First-principles data

Task: estimate the MACE-MPA-0 (machine-learned potential) result for WVO₄ (space group Cmmm) (remark: doubtful: it relaxed to a cell whose proportions differ from the given one's by over 8%).
Answer: bulk modulus 186 GPa

Task: estimate the LDA result for CdSnO₂ (space group P2₁/m) (remark: doubtful: it includes the strain energy of another functional's geometry).
Answer: formation energy -1.3 eV/atom

Task: estimate the LDA result for ZrWO₅ (space group I4mm) (at 10 GPa) (remark: doubtful).
Answer: electron effective mass 0.40 m_e

Q: What does PBE give for a free-standing 2D crystal of PtSe₂ (-1% biaxial strain in its plane)?
A: The energy relative to the unstrained cell is 2.407 meV/atom and the mean in-plane stress, positive in tension is -0.941 N/m.

Task: estimate the LDA result for orthorhombic SnSe (space group Pnma) (+3.6% shear strain between [001] and [100]) (remark: doubtful).
Answer: calculated band gap 0.4 eV
In experiments on unstrained SnSe (orthorhombic Pnma layered), the band gap is 0.83 eV (295 K, near-infrared absorption spectroscopy).

Task: estimate the PW91 result for CO₂ (space group P6₂22).
Answer: formation energy -0.6 eV/atom

Task: estimate the PBE result for Ba₃In₂O₆ (space group I4/mmm) (-1.2% uniaxial strain along [001]).
Answer: volume 18 Å³/atom
In experiments on unstrained Ba3In2O6 (I4/mmm), the volume is 17.29 Å³/atom (diffraction).

Q: What does GW (G0W0 from LDA) give for 3C-SiC (space group F4̄3m)?
A: The calculated band gap is 2.3 eV.
In experiments on it, the band gap is 2.36 eV (3C, approximate).

Task: estimate the PBEsol result for NaLiNb₂O₆ (space group R3) (at 1.5 GPa).
Answer: volume 11 Å³/atom

Q: What does PET-OMAD-S (machine-learned potential) give for SnSi₂C₃ (space group Imm2)?
A: The lowest optical phonon at the zone centre (negative if imaginary) is 83.68 cm⁻¹.

Task: estimate the HSE03 result for Hf₂SnO₆ (space group P3̄m1).
Answer: calculated band gap 3.9 eV

Q: What does PBEsol give for InCu₇O₄ (space group C2/m) (+2.25% biaxial strain in the (001) plane, other dimensions held) (remark: doubtful)?
A: The energy relative to the unstrained cell is 7.796 meV/atom.

Q: What does LDA give for cubic SrSnO₃ (space group Pm3̄m) (at 10 GPa)?
A: The volume is 12 Å³/atom.
Experimentally, SrSnO3 (Pnma) at ambient pressure has a volume of 13.13 Å³/atom (diffraction).

Q: What does PBEsol give for RuNiSi₂ (space group P2₁) (+0.8% uniaxial strain along [001])?
A: The energy relative to the unstrained cell is 0.550 meV/atom and the uniaxial stress, positive in tension is 1.942 GPa.

Task: estimate the r2SCAN result for NaNiVO₄ (space group Cmcm).
Answer: magnetic moment 0.0 μB/atom

Q: What does PBEsol give for AuPdSn₂ (space group P3̄1m)?
A: The calculated band gap is 0.0 eV.

Task: estimate the PBEsol result for GeSSe (space group C2) (C2 order).
Answer: hole mass (harmonic mean over directions) 0.515 m_e and energy relative to the I212121 order 1.613 meV/atom

Task: estimate the MACE-MPA-0 (machine-learned potential) result for TaSi₅C₆ (space group P3m1).
Answer: bulk modulus 209 GPa

Task: estimate the PBE result for Ge₂Sb₂Te₅ (space group Cm).
Answer: density 5.879 g/cm³, mean distance to the nearest neighbour 2.859 Å, lattice constant a 13.67 Å, lattice constant b 6.098 Å, lattice constant c 9.650 Å and β of the conventional cell 133.9 °
When Ge2Sb2Te5 (phase not stated) is measured, the density is 6.15 g/cm³ (approximate).

Q: What does HSE06@PBE give for HfSe₂ (space group P4₂/nmc)?
A: The calculated band gap is 1.0 eV.
Experiment gives HfSe2 (1T) a band gap of 1.1 eV (indirect).

Q: What does HSE06@PBE give for a sheet of InS?
A: The calculated smallest direct gap is 2.809 eV.

Task: estimate the PBE result for YSc2AlN4 (space group P4/mmm) (remark: doubtful: the gap is so narrow that the bands may be inverted).
Answer: hole mass (harmonic mean over directions) 0.351 m_e

Q: What does HSE06 give for Zn2SSe (space group P-4m2) (+2.4% biaxial strain in the (110) plane, other dimensions held)?
A: The calculated smallest direct gap is 2.389 eV.

Q: What does PET-OMAD-S (machine-learned potential) give for MgPbSSe (space group R3m) (remark: without LO-TO splitting)?
A: The highest zone-center phonon is 231 cm-1.

Task: estimate the r2SCAN result for NiWO4 (space group P2/c) (-0.75% biaxial strain in the (001) plane).
Answer: lattice constant a 4.552 Å, lattice constant b 5.621 Å, lattice constant c 4.947 Å, density 8.042 g/cm³, mean distance to the nearest neighbour 1.883 Å and shortest distance from Ni to its first shell of neighbours 2.032 Å
As measured, NiWO4 (P2/c) has a = 4.599, b = 5.664, c = 4.91 Å (powder X-ray diffraction, on the paper's own axes).

Task: estimate the GFN1-xTB (tight binding) result for Ge5Sn3 (space group P3m1).
Answer: volume 27 Å³/atom

Q: What does GW (G0W0 from LDA) give for rhombohedral KNbO₃ (space group R3m)?
A: The calculated smallest direct gap is 4.506 eV.

Q: What does PBEsol give for In3Al2P3As2 (space group Imm2)?
A: The volume is 24 Å³/atom.

Task: estimate the SCAN result for AuTe₂I (space group Pmma) (-1.6% uniaxial strain along [010]) (remark: doubtful).
Answer: density of states within about 0.2 eV of the Fermi level 0.075 states/eV per atom

Task: estimate the LAK result for Ba₂FeTaO₆ (space group P4/mmm).
Answer: density of states within about 0.2 eV of the Fermi level 0.089 states/eV per atom, spin polarisation near the Fermi level -42.76 % and largest spin moment on one atom 4.100 μB

Q: What does PBEsol give for ReTcB4 (space group C2/m) (-0.75% biaxial strain in the (001) plane)?
A: The density of states within about 0.4 eV of the Fermi level is 0.214 states/eV per atom, the energy relative to the unstrained cell is 2.764 meV/atom and the mean in-plane stress, positive in tension is -6.481 GPa.

Q: What does BLYP give for MgNiCr₄O₈ (space group F4̄3m)?
A: The density of states within about 0.4 eV of the Fermi level is 0.590 states/eV per atom, the spin polarisation near the Fermi level is 14.27 % and the largest spin moment on one atom is 2.330 μB.